crystal, space group, functional, remark, result, experiment
Al4OsSmGe2, R-3m, r²SCAN, -, average volume per atom 19.5 Å3/atom, -
Cd13Sb10, P-1, r2SCAN+rVV10, -, compression modulus 50 GPa, -
AlKSiS4, I-4, r²SCAN, -, ρ 2.01 g cm⁻³; signed distance to the hull of all other phases (positive above) -30 meV atom⁻¹; energy of cohesion 4.22 eV/atom, -
Ga2Mn6LiGe4, Amm2, r²SCAN, -, maximum magnetic moment on an individual atom 3.19 Bohr magnetons; magnetisation μ0M 0.00 T; absolute spin polarisation at the Fermi level 0.0 %; energy of the lowest non-ferromagnetic order relative to the ferromagnetic state -33 meV per magnetic atom, -
AlBaBO4, P21/c, r²SCAN, -, heat of formation -3.08 eV/atom, -
CuCs3O3, C2/m, r²SCAN, -, average volume per atom 24.8 Å3/atom, -
K2SO4, Pnma, r2SCAN+rVV10, -, average volume per atom 14.9 Å3/atom, volume 15.50 Å³/atom (diffraction)
Cu2Mo3Nb7Ti6, P4mm, "PET-MAD, harmonic, on a structure that the potential relaxed and DFT didn't", -, "frequency of the softest zone-centre optic mode with a machine-learning interatomic potential (negative when imaginary) 15 cm⁻¹; ω_max(Γ) (MLIP, no LO-TO splitting) 256 cm⁻¹; lowest phonon frequency at cell-doubling wavevectors from a machine-learning potential (negative if imaginary) 7 cm⁻¹; wavenumber of the largest imaginary mode from a machine-learned force field (written as negative, 0 if absent) 0 cm⁻¹; highest phonon frequency from a machine-learned interatomic potential 256 cm⁻¹; mean phonon frequency ⟨ω⟩ (MLIP) 157 cm⁻¹", -
CuTa3Se6, Cmc21, r²SCAN, -, heat of formation -0.84 eV/atom, -
RbKO, F-43m, r2SCAN+rVV10, -, ρ 3.37 g cm⁻³; signed distance to the hull of all other phases (positive above) 18 meV atom⁻¹; energy of cohesion 2.69 eV/atom, -
CuTl2F4, C2/m, r²SCAN, -, net magnetic moment μ 0.00 μ_B/atom, -
Li3N, P6/mmm, PBE, -, compression modulus 56 GPa, -
ThCu2Ba2S5, C2/m, Slack's formula on r2SCAN's elastic constants, -, "κL (Slack, 300 K) 4.0 W/mK", -
MgBe2P2O8, P-4, HSE06, -, net magnetic moment μ 0.00 μ_B/atom, -
Y2HfO5, C2/c, HSE06, -, net magnetic moment μ 0.00 μ_B/atom, -
CdVF4, P2/c, r²SCAN, -, maximum magnetic moment on an individual atom 2.26 Bohr magnetons; magnetisation μ0M 0.00 T; energy of the lowest non-ferromagnetic order relative to the ferromagnetic state -5 meV per magnetic atom, -
Mn3Sb2, P-4m2, r2SCAN+rVV10, -, ρ 5.39 g cm⁻³; energy of cohesion 3.28 eV/atom, -
3R-NbS2, R3m, r2SCAN+rVV10, -, maximum magnetic moment on an individual atom 0.43 Bohr magnetons; magnetisation μ0M 0.00 T; energy of the lowest non-ferromagnetic order relative to the ferromagnetic state -9 meV per magnetic atom, -
ZnThSnBr8, I-4, optB86b-vdW, -, net magnetic moment μ 0.00 μ_B/atom, -
TiAlLiO4, Imma, GW (G₀W₀@r2SCAN), -, calculated Eg 5.24 eV, -
FeLi2O3, C2/m, r2SCAN+U, -, maximum magnetic moment on an individual atom 3.35 Bohr magnetons; magnetisation μ0M 0.00 T; absolute spin polarisation at the Fermi level 0.0 %; energy of the lowest non-ferromagnetic order relative to the ferromagnetic state -14 meV per magnetic atom, -
Li3Co2P3O11, P1, r2SCAN+U, the magnetic order is undecided, maximum magnetic moment on an individual atom 2.59 Bohr magnetons; magnetisation μ0M 0.00 T; energy of the lowest non-ferromagnetic order relative to the ferromagnetic state 0.0 meV per magnetic atom, -
Be2Co2Gd, I4/mmm, r²SCAN, -, compression modulus 109 GPa, -
Ti2FeKSe4, R-3m, r²SCAN, -, net magnetic moment μ 0.12 μ_B/atom, -